Computed values

compound	space group	system	method	remark	result	experiment
AuNi2InSn4	P-3m1	biaxially strained by +1% in the (11-20) plane, cell otherwise fixed	optB88-vdW	-	density of states within about 0.2 eV of the Fermi level 0.436 states/eV per atom	-
TiWCo2Si4	P2/m	-	DFT-PBEsol	-	net moment 0.00 μB/atom	-
AgCuPdSn	Pmmm	-	PET-OMat-S (machine-learned potential)	-	energy of formation -0.16 eV/atom	-
MgZnLa2In2	Cmme	-	DFT (LDA)	doubtful: it includes the strain energy of another functional's geometry	energy of formation -0.32 eV/atom	-
CaZnAsI	R-3m	-	r2SCAN+D3(BJ)	-	volume 27.1 Å³/atom	-
Mg8SeTe7	Pmm2	-	DFT (r2SCAN)	-	transverse speed of sound in a polycrystal 1.951 km/s; elastic Debye temperature 203.7 K	-
Co4Ga3Sn	P4/mmm	under uniaxial strain of +1.5% in the [100] direction, other dimensions fixed	MS0	-	density of states within about 0.2 eV of the Fermi level 0.474 states/eV per atom	-
GeSe2	P41212	-	PET-MAD-S 1.6 (machine-learned potential)	doubtful: it includes the strain energy of another functional's geometry	energy of formation -0.25 eV/atom	GeSe2 (P21/c): formation enthalpy = -102 kJ/mol (by combustion calorimetry in fluorine)
chalcopyrite AgInSe2	I-42d	-	M06-SX	-	calculated smallest direct gap 1.162 eV	band gap = 1.2 eV (chalcopyrite, 298 K)
Mo2NbSnS8	Amm2	-	HSE12	-	calculated band gap 0.00 eV	-
Nb3MoCu2Al6	P3m1	-	DFT (r2SCAN)	-	volume 14.8 Å³/atom	-
In5GaAlN7	R3m	uniaxial strain ε = -1% along [0001]	MS0	doubtful	hole mass (harmonic mean over directions) 0.646 m_e	-
Y3BiO6	R-3	-	vdW-DF2	-	calculated smallest direct gap 2.876 eV	-
Mo2Cu3Ni3	P-6m2	sheared by +2.4% between the [0001] and [11-20] axes	DFT (r2SCAN)	-	mean distance to the nearest neighbour 2.534 Å; shortest distance from Cu to its first shell of neighbours 2.514 Å; longest distance from Cu to its first shell of neighbours 2.663 Å	-
Zr4BN3	Pm-3m	under 4 GPa pressure	DFT (LDA)	-	calculated band gap 0.00 eV	-
Sr2Pt4Ga3Al	P-4m2	-	LAK	-	density of states within about 0.2 eV of the Fermi level 0.479 states/eV per atom	-
BaAlBO3F2	P63/m	-	LMBJ	doubtful	hole mass (harmonic mean over directions) 6.275 m_e	-
HfZrIr2Co2In2	P-4m2	-1.6% biaxial strain in the (001) plane	PBEsol+DMFT	-	largest lasting moment of a d shell in the paramagnet 0.773 μB; largest instantaneous moment of a d shell 1.544 μB; mass enhancement of the quasiparticles 2.351	-
Cr3Al	Pm-3n	-	DFT-PBEsol	-	density of states within about 0.2 eV of the Fermi level 0.697 states/eV per atom; shear modulus (Hill average) 130.7 GPa; Young's modulus (Hill average) 328.8 GPa; elastic constant C11 438.7 GPa; elastic constant C12 120.7 GPa; elastic constant C44 114.6 GPa	-
MgGaSbS	R3m	-	PET-OMat-S (machine-learned potential)	without LO-TO splitting	top optical phonon 282 cm-1	-
HfVO4	C2/m	-	vdW-DF-cx	-	net moment 0.17 μB/atom	-
Ir2VAl	Fm-3m	-	DFT (r2SCAN)	-	net moment 0.50 μB/atom	-
RuNiCu	Imm2	uniaxial strain ε = +0.8% along [010]	DFT-PBEsol	-	density of states within about 0.2 eV of the Fermi level 1.525 states/eV per atom; mean Fermi velocity 2.052 10⁵ m/s; energy relative to the unstrained cell 0.285 meV/atom; uniaxial stress, positive in tension 0.908 GPa	-
Na4Tl4As3P	P1	-	PET-OMAD-S (machine-learned potential)	-	volume 27.6 Å³/atom	-